Calculated properties

Task: estimate the DFT-PBEsol result for a (110)-oriented surface of sphalerite zinc telluride (10.7 Å thick film).
Answer: avg. NN distance rNN 2.595 angstrom, geometric slab thickness excluding atomic radii 8.993 angstrom and minimum atomic pair distance r_min 2.574 angstrom

Task: estimate the DFT-PBE result for neutral In on the Al site (In_Al) in rhombohedral AlInO₄Zn [#160] (supercell size: 49 atoms, reference: pure elements).
Answer: formation energy 3.77 eV

Q: What does DFT-PBE give for TiWO4 [Pc]?
A: The electronic DOS in a window of about ±0.4 eV centered on the Fermi energy is 0.461 states/eV per atom.

Measurements on AlGa2N3 (alloy, P63mc) find a band gap of 4.09 eV (film, photoluminescence peak).
Task: estimate the DFT-PBEsol result for neutral O in an interstitial position (Oᵢ) in tetragonal AlGa₂N₃ [#119] (calculated in a cell of 30 atoms).
Answer: calculated max. energy gap near EF 2.076 eV and calculated gap between the highest occupied and lowest unoccupied levels 2.076 eV

As measured, PbCl2 (Pnma) has a band gap of 4.86 eV (orthorhombic, 5 K, from n=1 and n=2 excitons, assumed hydrogenic, exciton series).
Task: estimate the DFT-PBEsol result for cotunnite (lead chloride) [#62].
Answer: calculated max. energy gap near EF 3.756 eV and calculated gap between the highest occupied and lowest unoccupied levels 3.756 eV

Task: estimate the DFT-PBE result for a (010)-oriented surface of orthorhombic Ge₂NbTi [#65] (7.0 Å thick film) (remark: doubtful: it includes the strain energy of another functional's geometry).
Answer: E_surf 1.13 J/m^2

When Na2TeO3 (P21/c) is measured, the volume is 14.67 Å³/atom (diffraction).
Task: estimate the SCAN result for Na2TeO3 [P-3].
Answer: atomic volume 14.8 Å3/atom

Q: What does DFT-PBE give for rhombohedral H₈HfV₂Zr [#166] (remark: doubtful)?
A: The maximum atom-resolved spin moment is 1.187 μ_B.

Q: What does SevenNet-l3i5 (machine-learned potential) give for a (101̄0)-oriented surface of trigonal AlCo₂Pb₂ [#164] (3.5 Å thick film)?
A: The E_surf is 1.06 J/m^2.

In experiments on Al (Fm-3m), the mean surface energy is 1.08 J/m² (solid at melting point).
Task: estimate the DFT (r2SCAN) result for a (111)-oriented surface of face-centered cubic aluminum (9.2 Å thick film).
Answer: E_surf 0.95 J/m^2

In the lab, bulk Si (BC8, Ia-3) shows a band gap of 0.03 eV (direct).
Task: estimate the DFT (r2SCAN) result for a (001)-oriented surface of cubic silicon [#206] (H-terminated 13.3 Å slab).
Answer: calculated minimum direct band gap 0.281 eV

Q: What does PBE+D3(BJ) give for a 2D sheet of trigonal ReSSe [#164] (3L) (remark: doubtful)?
A: The WF is 4.13 eV.

Task: estimate the DFT (LDA) result for monoclinic Al₈Co₃ [#12].
Answer: lattice parameter a 8.320 angstrom, unit cell dimension b 3.624 angstrom and c-axis length 9.672 angstrom

Experiment gives CuInSe2 (I-42d) an electron affinity of 4.58 eV.
Task: estimate the DFT-PBEsol result for a (112̄0)-oriented surface of trigonal copper indium diselenide [#156] (8.1 Å thick film).
Answer: E_vac − E_CBM 4.43 eV

Task: estimate the DFT-PBE result for Pd substituting for Co in fluorite-type CoSi2 [Fm-3m] (1 in 8) (remark: doubtful: it includes the strain energy of another functional's geometry).
Answer: substitutional energy 0.72 eV

Task: estimate the DFT (LDA) result for C incorporated on the B sublattice (C_B) in hexagonal B₂Co₃Gd [#191] (8.33% C substitution).
Answer: lattice parameter a 4.922 angstrom, c-axis length 2.932 angstrom, mean distance between the dopant and its 6 nearest neighbours 1.975 angstrom and per-atom volume change ΔV/V0 -0.413 %

Q: What does DFT (r2SCAN) give for a (001)-oriented surface of orthorhombic RhRu₂ [#63] (8.5 Å thick film)?
A: The electronic DOS in a window of about ±0.2 eV centered on the Fermi energy is 1.166 states/eV per atom.

Q: What does PW91 give for the (001) surface of tetragonal WSi2 [I4/mmm] (15.6 Å film)?
A: The electronic DOS in a window of about ±0.2 eV centered on the Fermi energy is 0.361 states/eV per atom.

Task: estimate the DFT-PBEsol result for a neutral Mg vacancy defect (Vac_Mg) (site 2 of 2) in hexagonal LuMg₆Sc [#187] (calculated in a cell of 24 atoms).
Answer: mean radial displacement of the defect's first coordination shell (positive outward) -0.008 angstrom and maximum host-atom displacement Δr_max 0.240 angstrom

Q: What does revPBE give for monoclinic Al₆TiW [#12]?
A: The electronic DOS in a window of about ±0.4 eV centered on the Fermi energy is 0.301 states/eV per atom.

Q: What does rSCAN give for bcc tantalum?
A: The electronic DOS in a window of about ±0.2 eV centered on the Fermi energy is 1.282 states/eV per atom and the ⟨vF⟩ is 6.058 10⁵ m/s.

Q: What does PET-OMat-S (machine-learned potential) give for Sr2AlGaSi2H2 [Pm]?
A: The E_mix (ref. SrAlSiH and SrGaSiH, both P3m1) is 1.527 meV per atom.

Q: What does revPBE give for a neutral Si vacancy in Zr3W2Si3 [P63/mcm] (32-atom cell, from the pure elements) (remark: doubtful: it includes the strain energy of another functional's geometry)?
A: The formation energy is 2.77 eV.

Q: What does PBE+D3(BJ) give for MgZnAl4O8 [F-43m]?
A: The effective mass of electrons is 0.37 m_0.